Calculated properties

DFT-HSE06 run on potassium calcium carbonate fluoride (KCa(CO3)F) (#187) finished: calculated band gap = 6.17 eV
r2SCAN+rVV10 run on (110) Ag2PbCdTe3S surface (#8) finished: surface energy = 0.39 J/m2
PBEsol with the coupling to phonons run on Ti2GaN (P63/mmc) finished: Sommerfeld coefficient γ = 4.90 mJ/(mol K²)
vdW-DF-cx run on anti-PbCl2-type rubidium sulfide finished: volume = 34.1 Å³/atom [lab value: Rb2S (Fm-3m): volume = 37.31 Å³/atom (diffraction)]
DFT-r2SCAN run on Sr3Ni4As4 (#12), spin-orbit: if heavy finished: phonon-limited resistivity at 300 K along the best direction in r2SCAN, with any correction for spin-orbit coupling = 56.38 μΩ cm, ratio of the highest to the lowest resistivity by direction in r2SCAN, with any correction for spin-orbit coupling = 1.99, phonon-limited resistivity at 77 K by Ziman's formula in r2SCAN, with any correction for spin-orbit coupling = 15.41 μΩ cm, rise of the phonon-limited resistivity with temperature at 300 K in r2SCAN, with any correction for spin-orbit coupling = 0.349 % per K, Drude lifetime of the electrons at 300 K in r2SCAN, with any correction for spin-orbit coupling = 6.8 fs, plasma energy in r2SCAN, with any correction for spin-orbit coupling = 3.01 eV
DFT-r2SCAN run on (01-1) Fe13Si2 surface (#2) finished: surface energy = 2.49 J/m2
r2SCAN, at 300 K with vibrations run on antiperovskite Sc3AlC (Pm-3m) finished: volume at 300 K with vibrations by r2SCAN = 18.43 Å³ per atom
DFT-r2SCAN run on RuAsTe (P21/c) finished: bulk modulus = 131 GPa